Nb₃Cu (space group Pm-3m, cubic) | r2SCAN meta-GGA | D(E) averaged from about 0.2 eV below to about 0.2 eV above EF: 1.228 states/eV per atom | mean Fermi velocity ⟨vF⟩: 3.804 10⁵ m/s
Mn₂FeNi₃ (space group Pmmm, orthorhombic), uniaxially strained by -1% along [100] | DFT (PBE) | D(E) averaged from about 0.2 eV below to about 0.2 eV above EF: 1.186 states/eV per atom | spin polarization near EF: 36.04 % | maximum spin magnetic moment on a single atom: 2.338 μ_B
CoNiZnSn (space group P4mm, tetragonal), (001) in-plane biaxial strain of +2.4%, no out-of-plane cell relaxation | DFT (PBEsol) | D(E) averaged from about 0.2 eV below to about 0.2 eV above EF: 0.612 states/eV per atom | spin polarization near EF: 7.01 % | maximum spin magnetic moment on a single atom: 0.731 μ_B
PdPt (space group R-3m, rhombohedral), in the unit cell of PdNi | r2SCAN+rVV10 | D(E) averaged from about 0.2 eV below to about 0.2 eV above EF: 1.232 states/eV per atom | mean Fermi velocity ⟨vF⟩: 4.939 10⁵ m/s
FeNiGe₂ (space group Pmc2₁, orthorhombic), (001) in-plane biaxial strain of -2.25%, no out-of-plane cell relaxation | DFT (PBEsol) | D(E) averaged from about 0.2 eV below to about 0.2 eV above EF: 0.721 states/eV per atom | spin polarization near EF: -52.41 % | maximum spin magnetic moment on a single atom: 1.154 μ_B
Ca₂Hg₃Si (space group R-3m, rhombohedral) | r2SCAN meta-GGA (remark: doubtful: the k-mesh, or the interpolation on it, may be too coarse) | D(E) averaged from about 0.2 eV below to about 0.2 eV above EF: 0.453 states/eV per atom
Ti₂Nb₂VN₅ (space group R3m, rhombohedral) | r2SCAN meta-GGA | D(E) averaged from about 0.2 eV below to about 0.2 eV above EF: 0.480 states/eV per atom
tantalum diarsenide (space group I4/mmm, tetragonal) | PBE+D3(BJ) | D(E) averaged from about 0.2 eV below to about 0.2 eV above EF: 0.436 states/eV per atom
B2 AuZn, under 5 GPa pressure | DFT-LDA | D(E) averaged from about 0.2 eV below to about 0.2 eV above EF: 0.234 states/eV per atom | mean Fermi velocity ⟨vF⟩: 14.61 10⁵ m/s
Ag3CuNi2Sn2 (space group Pm), +1% uniaxial strain along [001] | DFT (PBEsol) (remark: doubtful: the average over energy may be far from the value at the Fermi level itself, and can even change the other way) | D(E) averaged from about 0.2 eV below to about 0.2 eV above EF: 0.436 states/eV per atom
Pd3CoB4 (space group Pm), on the lattice of Fe3CoB4 | WC | D(E) averaged from about 0.2 eV below to about 0.2 eV above EF: 0.407 states/eV per atom
CoNi₃ (space group I4/mmm, tetragonal), uniaxially strained by +3% along [001] | r2SCAN meta-GGA | D(E) averaged from about 0.2 eV below to about 0.2 eV above EF: 1.131 states/eV per atom | mean Fermi velocity ⟨vF⟩: 2.904 10⁵ m/s | spin polarization near EF: -75.71 % | maximum spin magnetic moment on a single atom: 1.943 μ_B [lab value: unstrained CoNi3 (alloy, Fm-3m): ordered moment 1.9 μB (for Co, neutron diffuse scattering)]
PdTaNbS₆ (space group Cm, monoclinic), uniaxially strained by +1.5% along [010] | PBE+D3(BJ) | D(E) averaged from about 0.2 eV below to about 0.2 eV above EF: 0.145 states/eV per atom | elastic strain energy: 2.017 meV per atom | σ (uniaxial, tension positive): 2.469 GPa
1T-titanium(IV) selenide, -0.75% equibiaxial strain in (0001) | PBE+D3(BJ) | D(E) averaged from about 0.2 eV below to about 0.2 eV above EF: 0.318 states/eV per atom | mean Fermi velocity ⟨vF⟩: 4.358 10⁵ m/s | elastic strain energy: 1.151 meV per atom | average in-plane normal stress (+ tensile, − compressive): -1.018 GPa
AgCu₂Al (space group F-43m, cubic), under 3 GPa pressure | DFT (PBE) | D(E) averaged from about 0.2 eV below to about 0.2 eV above EF: 0.268 states/eV per atom | mean Fermi velocity ⟨vF⟩: 12.41 10⁵ m/s
L12 PtNi₃ (space group Pm-3m, cubic) | DFT-LDA | D(E) averaged from about 0.2 eV below to about 0.2 eV above EF: 1.725 states/eV per atom | mean Fermi velocity ⟨vF⟩: 2.464 10⁵ m/s | spin polarization near EF: -55.07 % | maximum spin magnetic moment on a single atom: 0.627 μ_B